First-principles data

| crystal | space group | system | method | remark | result | lab value |
|---|---|---|---|---|---|---|
| V2N3 | P-3m1 | - | PBE | - | density of states within about 0.4 eV of the Fermi level 0.461 states/eV per atom | - |
| rock salt CdS | Fm3̄m | (110) surface plane, 17.2 Å thick film | HSE06 | - | ionization energy 5.5 eV | CdS (phase not stated): ionisation energy = 6.7 eV (single crystal, (110) face, 1x1 surface) |
| Sn₄S₅Se₃ | Pm | - | HSE06@PBE | - | computed band gap 1.5 eV | SnS1.25Se0.75 (alloy, P-3m1): optical gap = 1.71 eV (300 K, piezoreflectance) |
| LaTaO4 | I-4m2 | (100) surface, 4.0 Å film | HSE06@PBE | - | computed band gap 5.8 eV | - |
| α-GeSe | Pnma | two-dimensional structure, thickness 1 layer | HSE06@PBE | - | ionization energy 4.8 eV | GeSe (orthorhombic layered, Pnma): ionisation energy = 5.48 eV (XPS) |
| Ta2Br5Cl3 | Cm | neutral Li interstitial, 30-atom cell | PBE+D3(BJ) | - | largest shift of a host atom 0.061 Å | - |
| Ga₃In₂Sb₅ | P1 | - | HSE03 | - | computed gap between filled and empty levels 0.072 eV | - |
| Ta2B | Pbcn | - | PBEsol | - | density of states within about 0.4 eV of the Fermi level 0.658 states/eV per atom | - |
| Ge₂Si | Pmn2₁ | neutral Ge-site vacancy (VGe) (next to 4 Si), 24-site supercell, μ_Ge at the Ge-rich limit | LDA | doubtful: it includes the strain energy of another functional's geometry | formation energy 2.6 eV | - |
| K₂RbCsSe₆ | Cm | - | PBE+D3(BJ) | doubtful: it includes the strain energy of another functional's geometry | energy of mixing from RbKSe3 and CsKSe3 in the P1 structure -4.756 meV/atom | - |
| CoRh | R3̄m | (101̄1) surface plane, 4.5 Å thick film | r2SCAN | doubtful: it includes the strain energy of another functional's geometry | surface energy 2.2 J/m² | - |
| As2Sb2Se3Te3 | Cm | - | LDA | - | formation energy -0.1 eV per atom | - |